First-principles data

Al3NAs2 in I-4m2 by PBE -> unit-cell parameter a 3.760 Å, lattice parameter c 15.42 Å, density 3.728 g/cm³, ⟨dNN⟩ 2.232 Å
antiperovskite La₃InC by MACE-MPA-0 (machine-learned potential) -> arithmetic mean of the Voigt and Reuss shear moduli 28.99 GPa, Young's modulus E in the Hill approximation 73.13 GPa, c11 89.79 GPa, c12 31.71 GPa, c44 28.96 GPa, Voigt-Reuss-Hill Poisson ratio ν_VRH 0.261
tetragonal Sn₂CGe in P4̄m2 by PBE -> lowest Γ-point phonon frequency excluding acoustic modes (imaginary reported as negative) 66.64 cm-1
YCo9Al2 in I41/amd by PBE -> cell volume per atom 12.7 Å³ per atom
orthorhombic W₂S₃Te in Imm2, +0.8% equibiaxial strain in (010) by PBE+D3(BJ) -> strain-induced change in total energy 1.811 meV/atom, mean biaxial stress (tension positive) 1.956 GPa
cubic Ni₂InSn in Fm3̄m, +2% biaxial strain in (001), no Poisson relaxation by SCAN -> density of electronic states g(E) within roughly 0.2 eV on either side of the Fermi level 0.333 states/eV per atom, Fermi velocity averaged over the Fermi surface 7.917 10⁵ m/s
orthorhombic Al₅P₂As₂Sb in Imm2 by GFN1-xTB (tight binding) -> lowest Γ-point phonon frequency excluding acoustic modes (imaginary reported as negative) -27.56 cm-1
wurtzite ZnS in P63mc, started as wurtzite by PET-OMat-S (machine-learned potential) -> relative energy vs. the P63mc polymorph 1.40 meV/atom
tetragonal Pb₄SnSe₅ in I4/mmm, uniaxial strain ∥ [001]: -0.8% by PET-OMAD-S (machine-learned potential) -> cell volume per atom 27.8 Å³ per atom
orthorhombic Nb₃Mo₂CN₄ in Amm2, -0.75% equibiaxial strain in (001) by WC -> density of electronic states g(E) within roughly 0.2 eV on either side of the Fermi level 0.206 states/eV per atom, strain-induced change in total energy 3.011 meV/atom, mean biaxial stress (tension positive) -6.225 GPa
cubic SrNbO₃ in Pm3̄m, in the SrFeO₃ lattice by PBEsol -> compression modulus 379 GPa
Hg₂Ga₂SSe₃, nanosheet by r²SCAN -> density of electronic states g(E) within roughly 0.2 eV on either side of the Fermi level 0.512 states/eV per atom
cubic SrPb₃ in Pm3̄m, -2% equibiaxial strain in (001) by SevenNet-0 (machine-learned potential) -> cell volume per atom 31.6 Å³ per atom [experimental value: unstrained SrPb3 (P4/mmm): volume = 30.84 Å³/atom (diffraction)]
orthorhombic NaGe₂N₃ in Cmc2₁, uniaxial strain ∥ [010]: -2.25% by r²SCAN+D3(BJ)-ATM -> cell volume per atom 12.0 Å³ per atom
monoclinic Y₃Sc₂InN₆ in Pm, applied [100]–[010] shear of +5.4% by PBEsol -> computed minimum vertical band gap 0.411 eV
WMoO₆, nanosheet by HSEsol -> computed VBM–CBM gap 2.31 eV